Computed values

crystal, symmetry, method, remark, result, experimental value
CaCuO2Br, Cmcm, r²SCAN+rVV10, -, density 4.24 g/cm³; cohesive energy 4.48 eV/atom, -
MgAu3, I4/mmm, r2SCAN, -, bulk modulus 127 GPa, -
ordered Mg0.25Zn0.75Te, Pmn2_1, HSE06, -, theoretical band gap 2.50 eV, "Mg0.25Zn0.75Te (alloy, F-43m): band gap 2.4 eV (UV-vis-NIR transmittance)"
K3B6O10Br, R3m, PBE, -, density 2.57 g/cm³; cohesive energy 5.99 eV/atom, -
GdMg5Cu2, Immm, r2SCAN, -, density 4.06 g/cm³; energy above competing phases 41 meV/atom; cohesive energy 2.62 eV/atom; states at Fermi level 0.46 per eV per atom, -
Gd3Ni3Bi4, I-43d, r2SCAN, the magnetic order is undecided, net magnetic moment 0.71 μB per atom, -
Fe2O3 (ferric oxide), Cmc2_1, PBE, -, theoretical band gap 1.27 eV, "Fe2O3 (hematite (corundum type), R-3c): band gap 2.0 eV (literature experiment)"
ordered Rb0.5Li0.5FeO2, Pma2, r2SCAN, -, density 3.73 g/cm³; energy above competing phases 37 meV/atom; cohesive energy 4.70 eV/atom, -
SrSn(PO4)2, C2/c, HSE06, -, net magnetic moment 0.00 μB per atom, -
TlAsO3, R-3, r2SCAN, -, density 6.46 g/cm³; cohesive energy 3.95 eV/atom, -
SrGe2S5, Fdd2, r2SCAN, -, volume 23.8 Å³ per atom, -
Li3SrTaO5, P-1, r2SCAN, -, formation energy -2.71 eV per atom, -
TlSrF3, R-3m, r2SCAN, -, volume 19.8 Å³ per atom, -
MnRuOsSb, F-43m, r2SCAN, -, density 12.88 g/cm³; energy above competing phases 154 meV/atom; cohesive energy 5.07 eV/atom; states at Fermi level 0.37 per eV per atom, -
Na2Li5Cu2Cl11, P-1, r2SCAN, the magnetic order is undecided, net magnetic moment 0.10 μB per atom, -
Ni2P2O7 (nickel pyrophosphate), P-31m, r²SCAN+rVV10, -, formation energy -2.00 eV per atom, -
Co5S4Br2, P-3m1, r²SCAN+rVV10, -, volume 18.6 Å³ per atom, -
ordered Sr0.5Ca0.5AuGe, P-6m2, r2SCAN, -, shear modulus 39 GPa; Young's modulus 96 GPa, -
Li6Hg2S5, C2/m, HSE06, -, theoretical band gap 3.63 eV, -
Ca5IrZn4, P-1, r2SCAN, -, net magnetic moment 0.00 μB per atom, -
MgVMoO4, C222_1, r²SCAN+U, -, largest atomic moment 1.69 μB; magnetisation 0.00 T; lead of parallel spins over the best other order -131 meV per magnetic atom, -
SrMnZnGe2, I-4m2, r2SCAN, -, largest atomic moment 3.83 μB; magnetisation 0.45 T; size of the spin polarisation at Fermi level 41 %; lead of parallel spins over the best other order 9.8 meV per magnetic atom, -
Ni3ZnB2, C2/m, r2SCAN, -, shear modulus 95 GPa; Young's modulus 249 GPa, -
CoF4 (cobalt tetrafluoride), Fdd2, r²SCAN+U, -, largest atomic moment 2.28 μB; magnetisation 0.00 T; lead of parallel spins over the best other order -6 meV per magnetic atom, -